LDA gives Heusler TiCo2Sn in Fm-3m (remark: without LO-TO splitting) a highest optical phonon frequency at Γ of 232 1/cm. r2SCAN+D3(BJ) predicts that Pt2SnS3Se3 in P3m1 has a harmonic average of the effective mass of holes over crystal directions of 1.178 m_0. PBE predicts that NbTiN2 in P3m1 has a density of states within about 0.2 eV of the Fermi energy of 0.705 states/eV per atom and an average electron speed at the Fermi level of 2.833 10⁵ m/s. PET-MAD-S 1.6 (machine-learned potential) predicts that Al6WTa in C2/m (remark: without LO-TO splitting) has a highest optical phonon frequency at Γ of 382 1/cm. PBE predicts that L12 FePt3 (remark: not the ground state) has a mean atomic volume of 14.9 Å³ per atom. When FePt3 (Pm-3m) is measured, the volume is 14.42 Å³/atom (diffraction). PET-MAD-S 1.6 (machine-learned potential) gives In7CCl12 in R-3 (remark: without LO-TO splitting) a highest optical phonon frequency at Γ of 265 1/cm. MACE-MPA-0 (machine-learned potential) predicts that CdCu3O4 in Pm has a mean atomic volume of 12.6 Å³ per atom. PBEsol predicts that In4Cu in C2/m has a mean atomic volume of 22.4 Å³ per atom. rev-vdW-DF2 predicts that BiZnPbI in P-6m2 has a mean atomic volume of 34.9 Å³ per atom. PBE+D3(BJ) predicts that AuK5O2I2 in Pbam has an electron band mass of 0.79 m_0. LDA predicts that Ni3Pd in Pmmn (spins ferromagnetic) has a density of states within about 0.2 eV of the Fermi energy of 2.061 states/eV per atom, an electron spin polarization in an energy window around EF of -81.21 % and a maximum site-projected spin moment of 0.709 μB. PBE gives zinc-blende cadmium(II) selenide a mean atomic volume of 29.9 Å³ per atom. As measured, CdSe (P63mc) has a volume of 28.05 Å³/atom (diffraction).